[LDA] galena (PbS), +2% biaxial strain in the (111) plane, other dimensions held (remark: without LO-TO splitting): maximum zone-center phonon frequency (no LO-TO splitting) = 59 cm⁻¹; vs experiment: unstrained PbS (Fm-3m): highest zone-centre phonon = 65.04 cm⁻¹ (300 K, zone-centre TO phonon)
[CAM-B3LYP] CsSrBiBr6 in P312 (remark: without LO-TO splitting): maximum zone-center phonon frequency (no LO-TO splitting) = 156 cm⁻¹
[PET-MAD-S 1.6 (machine-learned potential)] Y2C3N6 in C2/m (remark: without LO-TO splitting): maximum zone-center phonon frequency (no LO-TO splitting) = 2043 cm⁻¹
[HSE06] Zn4TaPN6 in Cm, on the lattice of Zn4AsPN6 (remark: without LO-TO splitting): maximum zone-center phonon frequency (no LO-TO splitting) = 972 cm⁻¹
[HSE06] Sr2PtH4 in I4/mmm, -2% biaxial strain in the (001) plane (remark: without LO-TO splitting): maximum zone-center phonon frequency (no LO-TO splitting) = 2051 cm⁻¹
[r2SCAN] Ta2NbAsB2 in Amm2 (remark: without LO-TO splitting): maximum zone-center phonon frequency (no LO-TO splitting) = 515 cm⁻¹
[r2SCAN+D3(BJ)] ordered Cs0.5K0.5AgO2 in C2, -2% biaxial strain in the (001) plane (remark: without LO-TO splitting): maximum zone-center phonon frequency (no LO-TO splitting) = 599 cm⁻¹
[r2SCAN] KBC in P-6m2 (remark: without LO-TO splitting): maximum zone-center phonon frequency (no LO-TO splitting) = 997 cm⁻¹
[PBEsol] ScNiAs in F-43m (remark: without LO-TO splitting): maximum zone-center phonon frequency (no LO-TO splitting) = 270 cm⁻¹
[r2SCAN] K2CuIrH6 in P-3m1, +1% biaxial strain in the (0001) plane (remark: without LO-TO splitting): maximum zone-center phonon frequency (no LO-TO splitting) = 1968 cm⁻¹
[r2SCAN] HfV2O4 in I41/amd (remark: without LO-TO splitting): maximum zone-center phonon frequency (no LO-TO splitting) = 691 cm⁻¹
[PET-OMat-S (machine-learned potential)] TaB2 in P63/mmc (remark: without LO-TO splitting): maximum zone-center phonon frequency (no LO-TO splitting) = 872 cm⁻¹